| Formula | Symmetry | Case | Method | net magnetization [Bohr magnetons per atom] | experiment |
|---|---|---|---|---|---|
| Au₅Mn₂ (100) | C2/m, No. 12 | film thickness 4.5 Å | DFT (PBEsol) | 1.3 | - |
| Co₃FeAl₂ | P3̄m1, No. 164 | - | DFT (PBEsol) | 0.8 | - |
| TiRuO4 | Cmmm | - | rVV10 | 0.2 | - |
| tetragonal SRO | I4/mcm, No. 140 | - | DFT (PBEsol) | 0.4 | SrRuO3 (Pnma): net moment = 0.324 μB/atom (roughly, extrapolated to 0 K, by SQUID magnetometry, on a single crystal) |